Computed values

We ran r2SCAN on InAl3P3N [P3m1] and found that its theoretical density is 3.311 g/cm^3, its avg. NN distance rNN is 2.217 Å, its cell parameter a is 3.761 Å, its c-axis lattice parameter is 12.39 Å and its average distance from the N site to its 4 nearest neighbors is 2.129 Å.

We ran r2SCAN on ThCr2Si2-type SrCo2Si2 and found that its theoretical density is 5.251 g/cm^3, its avg. NN distance rNN is 2.432 Å, its cell parameter a is 3.904 Å, its c-axis lattice parameter is 10.86 Å and its average distance from the Co site to its 4 nearest neighbors is 2.241 Å. When SrCo2Si2 (I4/mmm) is measured, a = 3.974 Å (powder X-ray diffraction).

We ran r2SCAN on NbSi4GeC4 [Cm] and found that its theoretical density is 4.280 g/cm^3, its avg. NN distance rNN is 1.938 Å, its cell parameter a is 17.25 Å, its b-axis length is 3.119 Å, its c-axis lattice parameter is 4.859 Å and its lattice angle β of the conventional cell is 104.7 °.

When LuHI [R-3m] is calculated with r2SCAN+D3(BJ), the theoretical density is 7.765 g/cm^3, the avg. NN distance rNN is 2.408 Å, the cell parameter a is 3.832 Å, the c-axis lattice parameter is 30.56 Å and the average distance from the I site to its 6 nearest neighbors is 3.158 Å.

When GdTeF [P4/nmm] is calculated with PBEsol, the theoretical density is 8.222 g/cm^3, the avg. NN distance rNN is 2.707 Å, the cell parameter a is 4.053 Å, the c-axis lattice parameter is 7.471 Å and the average distance from the Te site to its 13 nearest neighbors is 3.342 Å.

We ran HSE06 on Cs4BaSr3Bi4 [I-42m] and found that its theoretical density is 4.703 g/cm^3, its avg. NN distance rNN is 3.578 Å, its cell parameter a is 8.307 Å, its c-axis lattice parameter is 18.09 Å, its average distance from Sr to its 4 nearest neighbors is 3.420 Å and its average distance from Ba to its 4 nearest neighbors is 3.496 Å.

We ran r2SCAN on A15 V3Au ((001) in-plane biaxial strain of -2.4%) and found that its theoretical density is 10.59 g/cm^3, its avg. NN distance rNN is 2.431 Å, its shortest V–neighbor distance in the first coordination shell is 2.307 Å, its maximum first-shell V–neighbour separation r_max is 2.994 Å and its lattice strain Δd/d0 of the (001) planes is 1.575 %.

When ordered In0.5GaAl0.5NP [Pm] is calculated with r2SCAN, the theoretical density is 4.704 g/cm^3, the avg. NN distance rNN is 2.108 Å, the cell parameter a is 6.230 Å, the b-axis length is 3.549 Å, the c-axis lattice parameter is 6.237 Å and the lattice angle β of the conventional cell is 108.1 °.